Computed values

[HISS] Hf₅C (space group R-3m): calculated band gap E_g = 0.00 eV
[r²SCAN] Ba2Pb2SbSe2Br (space group I4/mmm): mean atomic volume = 36.1 A^3/atom
[mBEEF] BeCd₂Te₃ (space group P3m1), (0001) biaxial strain, ε = +1.2%: mean atomic volume = 31.4 A^3/atom
[GGA-PBEsol] BaMnAs (space group P4/nmm), lattice fixed to that of BaMnP: mean nearest-neighbour (NN) spacing = 2.631 angstrom, average nearest-neighbor distance at the 4-coordinate As site = 2.378 angstrom
[r²SCAN] GeSn₂ (space group P3m1), ε_[0001] = +4.5%, uniaxial: lattice parameter along the a axis = 4.406 angstrom, cell length c = 22.82 angstrom, density = 5.368 g/cm3, mean nearest-neighbour (NN) spacing = 2.717 angstrom, smallest first-neighbour distance of tin = 2.708 angstrom, largest Sn–ligand distance in the first coordination shell = 2.916 angstrom
[SevenNet-0 (machine-learned potential)] NaAcPH (space group P4/nmm): mean atomic volume = 21.1 A^3/atom
[HISS] rock-salt InAs (space group Fm-3m), -3% uniaxial strain along [110]: calculated band gap E_g = 0.00 eV; vs experiment: unstrained InAs (cubic, F-43m): band gap = 0.36 eV (300 K)
[MACE-MPA-0 (machine-learned potential)] Ta₂VPt (space group P4/mmm): VRH shear modulus G = 59.95 GPa, VRH Young's modulus = 164.1 GPa, elastic constant C11 = 260.4 GPa, elastic constant C12 = 167.7 GPa, elastic constant C13 = 183.0 GPa, elastic constant C33 = 298.6 GPa
[GW (G₀W₀@HSE06)] RbZnSb (space group P-6m2), lattice fixed to that of KZnSb: calculated lowest direct band-gap energy E_dir = 1.656 eV
[LDA] TiZrCu (space group I4mm): calculated band gap E_g = 0.00 eV
[PBEsol+SOC] Au₇Ga (space group Fm-3m) (remark: doubtful: it includes the strain energy of another functional's geometry): ΔE_f = -0.03 eV/atom
[r²SCAN] Ni2AgGa2 (space group P-3m1), on the lattice of Pt2AgGa2: calculated band gap E_g = 0.00 eV
[HSE] TlSeO₃F (space group P2₁/m): ΔE_f = -0.96 eV/atom
[GGA-PBEsol] HfTaNi₄Si₄ (space group Cmmm): lowest optical phonon frequency at Γ (imaginary shown as negative) = 94.70 cm^-1
[GGA-PBEsol] MnCo₄Pd (space group P2/m): DOS near E_F (about ±0.2 eV) = 0.898 states/eV per atom, spin polarization P close to the Fermi level = -41.59 %, VRH shear modulus G = 90.74 GPa, VRH Young's modulus = 235.3 GPa, highest spin moment of any atom = 2.986 μ_B, Voigt-Reuss-Hill Poisson ratio ν_VRH = 0.297
[r²SCAN] BaZnO2 (space group Cmcm), +3% biaxial strain in the (010) plane: lattice parameter along the a axis = 3.584 angstrom, b = 11.73 angstrom, cell length c = 6.132 angstrom, density = 6.045 g/cm3, mean nearest-neighbour (NN) spacing = 2.197 angstrom, smallest first-neighbour distance of oxygen = 1.985 angstrom
[AM05] HfCu₃Se₂S₂ (space group Cmm2): ΔE_f = -0.55 eV/atom
[PET-OMAD-S (machine-learned potential)] BeZnTe₂ (space group Cm): Θ_D (elastic) = 266.5 K
[PET-OMat-S (machine-learned potential)] 8H-carborundum: mean atomic volume = 10.5 A^3/atom; vs experiment: volume = 10.34 Å³/atom (8-layer polytype, diffraction)
[r2SCAN+rVV10] ScSbNi₂O₆ (space group R3), (11-20) biaxial strain, ε = -1% (remark: not the ground state): magnetization M = 0.40 μB per atom
[GGA-PBEsol] Ba₃Ti₂S₇ (space group I4/mmm), under 2 GPa pressure (remark: without LO-TO splitting): highest phonon wavenumber at q = 0 (without LO–TO splitting) = 352 cm^-1
[PBEsol+DMFT] Nb₁₀FeCo (space group I4/mmm): long-time d-shell moment in the paramagnet (maximum over sites) = 0.588 μ_B, instantaneous d-shell moment (maximum over sites) = 1.933 μ_B, quasiparticle mass enhancement = 1.261
[MGGAC] InAl₃N₄ (space group Pmm2): calculated band gap E_g = 2.74 eV
[HSE] CdInGaSe2Te2 (space group C2), at 1 GPa: calculated band gap E_g = 1.82 eV